Calculated properties

In experiments on unstrained GaInO3 (P63/mmc), a = 3.31, c = 12.039 Å (database record of J. Inorg. Nucl. Chem. 30). At the DFT (PBE) level, hexagonal GaInO₃ (P6₃/mmc, #194) (+1.6% biaxial strain in the (0001) plane) shows a lattice parameter a of 3.423 Å, a c-axis lattice parameter of 12.03 Å, a density of 6.324 g/cm3, an avg. NN distance r_NN of 2.025 Å, a minimum first-shell distance around O of 1.973 Å and a largest O–ligand distance in the first coordination shell of 2.231 Å. Measurements on unstrained MgS (cubic, Fm-3m) find a density of 2.68 g/cm³ (298 K). At the DFT (PBEsol) level, wurtzite MgS (P6₃mc, #186) (-0.8% biaxial strain in the (0001) plane) shows a lattice parameter a of 3.994 Å, a c-axis lattice parameter of 6.475 Å, a density of 2.093 g/cm3, an avg. NN distance r_NN of 2.437 Å, a minimum first-shell distance around S of 2.437 Å and a largest S–ligand distance in the first coordination shell of 2.449 Å.